Simulation summary

PET-OMat-S (machine-learned potential) run on WAlO4 (Cmmm), -3% uniaxial strain along [001] (remark: doubtful: it relaxed to a cell whose proportions differ from the given one's by over 8%) finished: wavenumber of the lowest-lying optical phonon at the Brillouin zone centre (negative if imaginary) = 155.5 cm-1
PBEsol run on Sn₂AsSe (R3̄m) finished: DOS within ~0.2 eV of E_F = 0.557 states/eV per atom, mean Fermi velocity ⟨v_F⟩ = 6.846 10⁵ m/s
r2SCAN+D3(BJ) run on CClN (Pmmn), at 1.5 GPa finished: wavenumber of the lowest-lying optical phonon at the Brillouin zone centre (negative if imaginary) = 84.62 cm-1
PBEsol run on Cd3PBrI2 (Pm), on the lattice of Cd3PClI2 finished: average nearest-neighbor distance ⟨d_NN⟩ = 2.609 Å, mean bond length between the Br site and its 3 nearest neighbours = 2.771 Å
PET-MAD-S 1.6 (machine-learned potential) run on GeSi7C2 (R3m), -2% biaxial strain in the (0001) plane finished: volume = 16 A^3/atom
HSEsol run on VMoIrRh (Pmmm) finished: DOS within ~0.2 eV of E_F = 0.643 states/eV per atom, mean Fermi velocity ⟨v_F⟩ = 6.251 10⁵ m/s
PBEsol+SOC run on cubic dicalcium stannide, ε_[001] = -2%, uniaxial finished: computed energy band gap = 0.5 eV; vs experimental value: unstrained Ca2Sn (Pnma): band gap = 0.9 eV (298 K)
TM run on gamma-MoC (P-6m2), -1% biaxial strain in the (0001) plane finished: volume = 10 A^3/atom
PBEsol run on FeGaPb (F4̄3m) (remark: not the ground state) finished: elastic modulus C12 = 49.44 GPa, elastic modulus C44 = 23.72 GPa, largest single-site spin moment (m_max) = 1.871 μ_B, Poisson's ratio (Hill) = 0.331, longitudinal wave speed c_L in a polycrystal = 3.349 km/s, transverse wave speed c_T in a polycrystalline solid = 1.682 km/s
PBEsol run on VCrIr3Mn3 (P-6m2), +2% uniaxial strain along [11-20], other dimensions held (remark: doubtful) finished: net spin moment = 0.1 μB/atom
mBJ run on CsNaZn₂P₂ (P3̄m1) finished: m_e* = 0.52 m₀
MACE-MPA-0 (machine-learned potential) run on Nb3Co (Pm-3n) finished: bulk modulus K = 206 GPa
HSE06 run on RbLiHfF₆ (P312) finished: m_e* = 0.62 m₀
LDA run on FePd (iron palladium) (I4₁/amd) finished: DOS within ~0.2 eV of E_F = 1.030 states/eV per atom, mean Fermi velocity ⟨v_F⟩ = 2.882 10⁵ m/s, spin polarisation in the vicinity of the Fermi level = -71.70 %, largest single-site spin moment (m_max) = 2.725 μ_B; vs experimental value: FePd (CuAu (L1_0) type, ordered, P4/mmm): ordered moment = 2.9 μB (for Fe, extrapolated to 0 K, neutron diffraction and magnetization)
Stillinger-Weber (force field) run on Zn₈SeTe₇ (P4̄m2) finished: elastic modulus C44 = 25.41 GPa, Poisson's ratio (Hill) = 0.326, longitudinal wave speed c_L in a polycrystal = 3.957 km/s, transverse wave speed c_T in a polycrystalline solid = 2.012 km/s, Θ_D (elastic) = 222.1 K
EAM (force field) run on Ti2MoNi (P4/mmm) finished: bulk modulus K = 139 GPa
PBEsol run on NaAgCdSnS₄ (I4̄) finished: volume = 25 A^3/atom
r²SCAN run on BaSi2 (P63mc) (remark: doubtful) finished: ρ_ab (phonon-limited, 300 K) = 61.43 μΩ·cm, ρ_ph(300 K) along c = 64.40 μΩ·cm, e-ph coupling constant = 0.166, electron MFP at room temperature = 12.90 nm
r²SCAN run on In₄GaP₂Sb₃ (R3m), under biaxial strain of +2.4% in the (0001) plane, other dimensions fixed finished: E(ε) − E(0) = 12.93 meV/atom, mean in-plane stress σ_∥ (positive = tensile) = 2.713 GPa
r2SCAN+D4 run on Cs2RbKI4 (Cmmm) (remark: doubtful) finished: hole effective mass (harmonic mean over directions) = 1.192 m₀
LDA run on Ga₂Te₅ (digallium pentatelluride) (C2/m) finished: volume = 29 A^3/atom
HSE06 run on SrPt2Au3 (P6/mmm) finished: formation energy per atom = -0.5 eV atom⁻¹
PET-OMAD-S (machine-learned potential) run on ThCr2Si2-type SrRh₂As₂ finished: formation energy per atom = -0.8 eV atom⁻¹
LAK run on hexagonal dilithium peroxide finished: computed energy band gap = 3.0 eV; vs experimental value: optical gap = 3.0 eV (powder, 295 K, UV/Vis diffuse reflectance)